| crystal | space group | case | lab value | theory | remark | result |
|---|---|---|---|---|---|---|
| HfGeSi$_{2}$O$_{8}$ | Pmmm, #47 | +1.2% strain applied along the [100] axis | - | PBE | - | electron band mass 0.39 mₑ |
| HfRu intermetallic | Pm$\bar{3}$m, #221 | at the lattice parameters of HfCo | - | CHGNet 0.3.0 (machine-learned potential) | - | isotropic aggregate V$_{P}$ 4.892 km s⁻¹; speed of sound (shear waves, polycrystal) 1.684 km s⁻¹; Debye temperature (elastic) 227.2 K |
| RuNiSi$_{2}$ (ruthenium nickel silicide) | P4/mmm, #123 | - | - | r²SCAN | without LO-TO splitting | highest phonon wavenumber at q = 0 (without LO–TO splitting) 455 1/cm |
| Fe$_{4}$N (iron nitride) | P$\bar{4}$3m, #215 | - | formation enthalpy = -0.023 eV/atom (cubic, 298 K) | PBE | - | ΔE$_{f}$ 0.25 eV/atom |
| Ba2PbSn3O9 | P4/mmm | - | - | SevenNet-0 (machine-learned potential) | without LO-TO splitting | highest phonon wavenumber at q = 0 (without LO–TO splitting) 682 1/cm |
| Al3AsSb2 | I-4m2 | - | - | rSCAN | - | hole effective mass (harmonic mean over directions) 0.211 mₑ |
| Mn6ZnSnC2 | P4/mmm | +2.4% uniaxial strain along [100] | unstrained MnSn0.166667Zn0.166667C0.333333 (alloy, Pm-3m): saturation moment per atom = 0.192 μB (1.8 K, isothermal magnetization M(H)) | PBEsol | - | net magnetic moment μ 0.84 μ_B/atom |
| BN | Fmm2, #42 | - | BN (phase not stated): band gap = 6.4 eV (300 K, indirect) | HSE06@PBE | - | theoretical band gap E$_{g}$ 4.61 eV |